Computed values

According to r²SCAN+rVV10 with independent particles and HSE06's gap, where absorption reaches 1 per μm, PbICl in P4/nmm (gap: HSE06, wavelength: 589, thickness: 500) (remark: by direct transitions alone, 0.10 eV above the indirect gap) has an absorption onset (α = 1 μm⁻¹) of 3.58 eV.
According to r²SCAN+rVV10, KYGeS₄ in P2₁/m has a net magnetization of 0.00 Bohr magnetons per atom.
At the GGA-PBE level, Cr₃RhN in Pm3̄m shows an E_form of -0.27 eV per atom.
According to r²SCAN, AuReO₄ in I4₁/a has a mass per unit volume of 8.78 g/cc, a ΔE vs. competing phases of 145 meV per atom and a cohesive energy Ec of 4.83 eV per atom.
At the r²SCAN level, CsSbCl₆ in R3̄m shows an E_form of -1.29 eV per atom.
According to r²SCAN, CuGeO3 in P4/m has an E_form of -1.34 eV per atom.
At the r²SCAN level, Zr4AsTe3 in P-6m2 shows a mass per unit volume of 7.31 g/cc, a ΔE vs. competing phases of 37 meV per atom, a cohesive energy Ec of 5.13 eV per atom and a N(EF) of 0.41 per eV per atom.
According to r²SCAN+rVV10, (H3O)KBeF4 in P3 has an E_form of -2.35 eV per atom.
At the HSE level, RbMnFeF₆ in F4̄3m shows a net magnetization of 0.00 Bohr magnetons per atom.
At the r²SCAN level, Sr2CaTeO6 in C2/m shows a net magnetization of 0.00 Bohr magnetons per atom.
According to HSE, CsHgI₂Br in Pbam has a calculated energy band gap of 0.84 eV.
At the r²SCAN level, cubic CoSe₂ in Pa3̄ shows a largest atomic magnetic moment of 1.11 μB, a μ0M of 0.23 T, a magnitude of the spin polarization at the Fermi level of 99 % and an energy gain of the FM state over the most stable alternative spin configuration of 93 meV per magnetic atom.
At the the Hubbard-I limit (on PBEsol, with multiplets scaled to measurement) level, EuYO3 in P3m1 shows a Hubbard-I f-ion valence of 3 and a Hubbard-I charge-transfer energy ΔCT (filled bands → f shell) of 3.3 eV.
According to r²SCAN, VCoOsBe in F4̄3m has a mass per unit volume of 11.30 g/cc, a cohesive energy Ec of 5.62 eV per atom and a N(EF) of 0.07 per eV per atom.
According to GGA-PBE, BaFeO₂F in P4/mmm has an E_form of -2.26 eV per atom.
According to r²SCAN+rVV10, K₂MgSn in P6₃/mmc has a G-modulus of 13 GPa and a Young's modulus of 31 GPa.